Simulation summary

DFT-r2SCAN run on Hf₅N₆Sc (space group C2/m, no. 12), carbon on the nitrogen site (site 1 of 2), 1 in 18 finished: cell parameter a = 5.542 Å, lattice parameter b = 9.608 Å, c-axis length = 5.537 Å, mean dopant-site bond length (CN = 6) = 2.232 Å, relative change in volume per atom = 0.499 %
DFT-r2SCAN run on IrNi₂Zn₄ (space group I4/mmm, no. 139) finished: cell parameter a = 5.631 Å, c-axis length = 6.109 Å
r2SCAN+rVV10 run on Sb₂SnTe₄ (space group R3̄m, no. 166), platinum on the antimony site, 25% Pt finished: cell parameter a = 4.242 Å, c-axis length = 40.86 Å, mean dopant-site bond length (CN = 6) = 2.775 Å, relative change in volume per atom = -7.001 %
DFT-r2SCAN run on tiemannite (HgSe), boron on the mercury site, 6.25% B finished: cell parameter a = 6.114 Å, mean dopant-site bond length (CN = 4) = 2.114 Å, relative change in volume per atom = -3.318 %
HSE06+D3 run on I₂SeSr₂ (space group C2/m, no. 12) finished: cell parameter a = 4.576 Å, c-axis length = 32.67 Å, ρ = 4.270 g cm⁻³, average nearest-neighbor distance = 3.204 Å, mean nearest-neighbour (NN) distance of selenium for a coordination number of 6 = 3.174 Å
DFT-r2SCAN run on NbPd₆Sc (space group P4/mmm, no. 123), nickel on the palladium site (next to 4 Nb and 8 Pd), 1 in 24 finished: cell parameter a = 3.933 Å, c-axis length = 7.920 Å, mean dopant-site bond length (CN = 12) = 2.726 Å, relative change in volume per atom = -0.807 %
rVV10 run on HfSTe₇Zr₃ (space group P3m1, no. 156) finished: cell parameter a = 3.973 Å, c-axis length = 26.61 Å
DFT-r2SCAN run on Al₂BInP₄ (space group Amm2, no. 38), germanium on the boron site, 1 in 4 finished: cell parameter a = 3.862 Å, lattice parameter b = 7.705 Å, c-axis length = 10.78 Å, mean dopant-site bond length (CN = 4) = 2.517 Å, relative change in volume per atom = 3.054 %
DFT-r2SCAN run on Mo3RuCo2Si3 (space group P3m1) finished: cell parameter a = 3.944 Å, c-axis length = 9.900 Å
DFT-r2SCAN run on Hf2N2O (space group P21/m), Se substituting for N (4-fold site), 1 in 16 finished: cell parameter a = 4.317 Å, lattice parameter b = 3.443 Å, c-axis length = 8.753 Å, mean dopant-site bond length (CN = 4) = 2.569 Å, relative change in volume per atom = 3.001 %
DFT-PBEsol run on Ge₄MnSe₅ (space group I4, no. 79) finished: cell parameter a = 8.714 Å, c-axis length = 5.515 Å, ρ = 5.870 g cm⁻³, average nearest-neighbor distance = 2.690 Å, minimum interatomic distance = 2.667 Å
DFT-r2SCAN run on HfS₂Te₂Zr, niobium on the hafnium site in a sheet, 1 in 6 finished: cell parameter a = 3.775 Å, lattice parameter b = 6.583 Å, vertical height h between the lowest and highest atoms = 3.788 Å, mean dopant-site bond length (CN = 2) = 2.488 Å, change in the in-plane area per atom = -1.548 %
DFT-r2SCAN run on Ga₆HfPt (space group R3̄m, no. 166), tantalum on the hafnium site, 12.5% Ta finished: cell parameter a = 8.642 Å, c-axis length = 6.757 Å, mean dopant-site bond length (CN = 6) = 2.701 Å, relative change in volume per atom = -0.523 %
DFT-r2SCAN run on FeMnTi₂ (space group Fm3̄m, no. 225) (remark: doubtful) finished: cell parameter a = 5.920 Å, ρ = 6.612 g cm⁻³, average nearest-neighbor distance = 2.563 Å, minimum interatomic distance = 2.563 Å
DFT-r2SCAN run on chalcopyrite As₂SiZn, iron on the silicon site, 1 in 8 finished: cell parameter a = 5.592 Å, c-axis length = 11.01 Å, mean dopant-site bond length (CN = 4) = 2.393 Å, relative change in volume per atom = 0.214 %
DFT-PBEsol run on BaAu3Ge (space group C2/m), Sb substituting for Ge, 1 in 6 finished: cell parameter a = 9.099 Å, lattice parameter b = 9.128 Å, c-axis length = 5.538 Å, mean dopant-site bond length (CN = 5) = 2.707 Å, relative change in volume per atom = 1.437 %
DFT-r2SCAN run on ilmenite NiTiO3 (space group R-3), Cu substituting for Ni, 12.5% Cu (remark: not the ground state; doubtful) finished: cell parameter a = 5.026 Å, c-axis length = 13.73 Å, mean dopant-site bond length (CN = 6) = 2.079 Å, relative change in volume per atom = 0.124 %
DFT-r2SCAN run on Fe3Co3Ga2 (space group Pmmm), Pt substituting for Fe (next to 4 Fe and 4 Ga), 8.33% Pt finished: cell parameter a = 4.001 Å, lattice parameter b = 4.025 Å, c-axis length = 5.910 Å, mean dopant-site bond length (CN = 8) = 2.561 Å, relative change in volume per atom = 1.283 %
DFT-r2SCAN run on SrMg2Bi2 (space group P-1), Na substituting for Sr, 1 in 5 finished: cell parameter a = 4.689 Å, lattice parameter b = 4.686 Å, c-axis length = 7.533 Å, mean dopant-site bond length (CN = 6) = 3.584 Å, relative change in volume per atom = -1.433 %
DFT-r2SCAN run on Ti3NbN (space group R-3m), W substituting for Nb, 1 in 7 finished: cell parameter a = 5.883 Å, c-axis length = 7.204 Å, mean dopant-site bond length (CN = 12) = 2.912 Å, relative change in volume per atom = -0.552 %
DFT-r2SCAN run on Fe₃Ni (space group R3̄m, no. 166) finished: cell parameter a = 8.041 Å, c-axis length = 2.467 Å, ρ = 8.157 g cm⁻³, average nearest-neighbor distance = 2.463 Å, minimum interatomic distance = 2.463 Å
DFT-r2SCAN run on GeO₃Zn (space group Pnma, no. 62), boron on the germanium site, 1 in 8 finished: cell parameter a = 4.997 Å, lattice parameter b = 7.329 Å, c-axis length = 5.095 Å, mean dopant-site bond length (CN = 6) = 1.888 Å, relative change in volume per atom = 0.694 %
DFT-r2SCAN run on IrCo6Ni5 (space group Cmmm) finished: cell parameter a = 3.564 Å, lattice parameter b = 10.28 Å, c-axis length = 7.234 Å
DFT-PBEsol run on CaSb2S4 (space group P1) finished: cell parameter a = 7.461 Å, lattice parameter b = 7.464 Å, c-axis length = 7.579 Å
DFT-PBEsol run on Eu2CoS2Te2O14 (space group P-1), Se substituting for O (site 7 of 7), 1 in 28 finished: cell parameter a = 5.378 Å, lattice parameter b = 7.849 Å, c-axis length = 8.147 Å, mean shortest interatomic distance from the doping site = 2.124 Å, relative change in volume per atom = 3.767 %
DFT-r2SCAN run on Ca4Al6O13 (space group I-43m), Nb substituting for Ca, 1 in 8 finished: cell parameter a = 8.762 Å, mean dopant-site bond length (CN = 4) = 2.207 Å, relative change in volume per atom = -1.123 %
DFT-r2SCAN run on CoIrTa (space group P6₃/mmc, no. 194), niobium on the tantalum site, 16.7% Nb finished: cell parameter a = 4.232 Å, c-axis length = 5.333 Å, mean dopant-site bond length (CN = 11) = 2.669 Å, relative change in volume per atom = 0.035 %
DFT-r2SCAN run on CoIr₂Pt (space group R3m, no. 160) finished: cell parameter a = 2.703 Å, c-axis length = 26.18 Å
DFT-PBEsol run on AgCu₂PS₄ (space group Pmn2₁, no. 31) finished: cell parameter a = 7.515 Å, lattice parameter b = 6.232 Å, c-axis length = 6.120 Å; vs measured: a = 7.632, b = 6.292, c = 6.176 Å (single crystal, 293 K, single-crystal X-ray diffraction, on the paper's own axes)
DFT-r2SCAN run on IO₄Tl (space group I4₁/a, no. 88) finished: cell parameter a = 5.906 Å, c-axis length = 12.68 Å
DFT-PBEsol run on Co₇Fe₂Sc₃ (space group R3̄m, no. 166), osmium on the iron site, 1 in 6 finished: cell parameter a = 4.781 Å, c-axis length = 23.21 Å, mean dopant-site bond length (CN = 6) = 2.420 Å, relative change in volume per atom = -0.308 %
DFT-r2SCAN run on β-O₂Pb (space group P4₂/mnm, no. 136), rhodium on the lead site, 1 in 8 finished: cell parameter a = 4.917 Å, c-axis length = 3.382 Å, mean dopant-site bond length (CN = 6) = 2.002 Å, relative change in volume per atom = -3.379 %